Q: What does LDA give for the Al5Cu2Ni2Pt (11-20) surface (space group P3m1, trigonal) (7.9 Å thin film)?
A: The mean nearest-neighbour distance is 2.394 Å, the separation of the film's two opposite outermost atomic planes is 6.402 Å and the shortest nearest-neighbor distance is 2.312 Å.

Task: estimate the PBE result for a neutral Ge-on-Ir antisite in IrPd2NiGe2 (space group P-4m2) (24-atom cell, from the pure elements).
Answer: defect formation enthalpy ΔHf 1.49 eV

Task: estimate the PBE result for Al6NiRu (space group P-6m2, hexagonal) (remark: doubtful: it includes the strain energy of another functional's geometry).
Answer: heat of formation -0.40 eV atom⁻¹

Task: estimate the PBE+D3 result for the CsCl-type AgLi (110) surface (space group Pm-3m, cubic) (8.8 Å thin film).
Answer: WF 3.46 eV

Task: estimate the PBEsol result for Br incorporated on the S sublattice (Br_S) (site 2 of 3) in wurtzite-stannite copper cadmium germanium sulfide (space group Pmn21, orthorhombic) (x_Br = 12.5%) (remark: doubtful: the moment doesn't fit the electron count, so bands are partly filled on this k-mesh).
Answer: net spin magnetic moment per cell 0.534 μB and highest spin magnetic moment among all atomic sites 0.074 μB

Task: estimate the PBE+D3(BJ) result for a free-standing 2D crystal of GaInSeTe (space group R3m, rhombohedral) (1L nanosheet).
Answer: cleavage energy 0.32 J/m^2

Q: What does PBEsol give for a neutral Co antisite on the Hf site (Co_Hf) in Co2Hf (space group Fd-3m, cubic) (hafnium-rich, 24 atoms/cell)?
A: The defect formation enthalpy ΔHf is 1.75 eV.

Q: What does HSE06 give for SnGe3AsS2Cl (space group Pm, monoclinic)?
A: The computed bandgap energy is 0.84 eV.

Q: What does PBEsol give for Sn5GeC6 (space group P31m) (remark: doubtful)?
A: The ε(0) is 13.2.

Q: What does PBEsol give for the (10-10) surface of CaGa2 (space group P63/mmc) (3.8 Å film)?
A: The density of states N(E) averaged over approximately EF ± 0.2 eV is 0.748 states/eV per atom.

Q: What does HSE06@PBE give for a thin (11-20)-oriented layer of ZnSiCS (thickness: approx. 8 Å, indexing: ordered cell, substitution: Se for outermost S)?
A: The ionization potential (IP) is 5.27 eV.

In the lab, Ni (Fm-3m) shows an ordered moment of 0.6 μB (for Ni, reduced to saturation at 0 K).
Q: What does PBE give for hcp Ni (space group P63/mmc)?
A: The density of states N(E) averaged over approximately EF ± 0.2 eV is 1.881 states/eV per atom, the ⟨vF⟩ is 2.257 10⁵ m/s, the degree of spin polarisation around EF is -82.58 % and the highest spin magnetic moment among all atomic sites is 0.668 μB.